Computed values

When Ir$_{5}$Pt in No. 65 (under biaxial strain of +1% in the (001) plane) is calculated with HSE06 hybrid DFT, the mean atomic volume is 14 Å³ per atom.
When CaAlSiO$_{4}$F in No. 15 is calculated with PBEsol+D3, the mean atomic volume is 11 Å³ per atom. Experimentally, CaAlSiO4F (C2/c) has a volume of 10.75 Å³/atom (diffraction).